DFT results

monoclinic Ga₂TeSe (space group Cm); r2SCAN+rVV10; energy of formation: -0.53 eV/atom
SrMnO2 (space group Pmmn); r2SCAN; energy of formation: -2.42 eV/atom
rhombohedral V₂Fe₄BeSi (space group R3̄m); r2SCAN; volume: 10.4 Å³/atom
Co3Si5 (space group P-4n2), (001) surface; r2SCAN (remark: perhaps lowered by a distortion); surface energy: 0.82 J/m2
rhombohedral Rh(NO₂)₃ (space group R3̄); r2SCAN; volume: 11.4 Å³/atom
PbGeI3 (space group P-3m1); r2SCAN+rVV10; volume: 39.0 Å³/atom
cubic Fe₃VN₄ (space group P4̄3m); PBEsol; bulk modulus: 282 GPa
LaF3 (space group P63/m); r2SCAN; calculated band gap: 7.33 eV; vs experimental value: LaF3 (P-3c1): band gap 9.7 eV
orthorhombic Ti₂GeO₆ (space group Ibam); HSE06; calculated band gap: 5.67 eV
rhombohedral Zn₂AlAsO₆ (space group R3); r2SCAN+rVV10; net moment: 0.00 μB/atom
tetragonal CuTe (space group P4/nmm), spin polarization neglected; r2SCAN+rVV10; energy of formation: -0.07 eV/atom; vs experimental value: CuTe (Pmmn): formation enthalpy -23.6 kJ/mol (powder, 298 K, emf)
V3Tc2O10 (space group P42/mnm); r2SCAN+U; shear modulus: 116 GPa; Young's modulus: 302 GPa
orthorhombic LiLaV₂O₆ (space group Cmmm); r2SCAN; density: 5.14 g/cm³; energy above competing phases: 106 meV/atom; cohesive energy: 6.09 eV/atom; states at Fermi level: 0.26 per eV per atom
monoclinic Cr₂Se₂IBr (space group Pm); r2SCAN+rVV10; volume: 24.6 Å³/atom
tetragonal YFeGeH (space group P4/nmm); r2SCAN; shear modulus: 57 GPa; Young's modulus: 143 GPa
Na2BeSiO4 (space group I-4); r2SCAN; shear modulus: 56 GPa; Young's modulus: 141 GPa
In13P11S3 (space group Cc), (010) surface; r2SCAN+rVV10; surface energy: 0.65 J/m2
cubic Ti₇VRu₁₆Ge₈ (space group Fm3̄m); r2SCAN; energy of formation: -0.72 eV/atom
BiPo2O5F (space group P3m1); r2SCAN; density: 9.44 g/cm³; energy above competing phases: 89 meV/atom; cohesive energy: 3.70 eV/atom
orthorhombic Cr₅B (space group Cmcm); r2SCAN; volume: 11.3 Å³/atom
hexagonal CoNi (space group P6̄m2), double counting: fixed, bands: pbesol, kelvin: 600; PBEsol+DMFT at 600 K with a fixed double counting, paramagnetic; paramagnet's gap by DMFT: 0.0 eV; mass enhancement by DMFT: 2.06; electronic heat capacity coefficient γ by DMFT, per formula unit: 33.2 mJ/(mol K²); paramagnet's largest lasting local moment along one axis by DMFT: 0.80 μB; largest instantaneous local moment along one axis by DMFT: 1.63 μB
monoclinic Li₃MnAl₃O₇ (space group Cm); r2SCAN+U; volume: 8.4 Å³/atom
monoclinic Be₂Sn₂As₃P (space group C2); G0W0 from r2SCAN (with r2SCAN's spin-orbit coupling added); calculated least direct gap by G0W0 with spin-orbit coupling: 1.59 eV; calculated excess of the least direct gap over the band gap by G0W0 with spin-orbit coupling: 0.17 eV
monoclinic ZrWO₄ (space group P2/c); r2SCAN; energy of formation: -2.71 eV/atom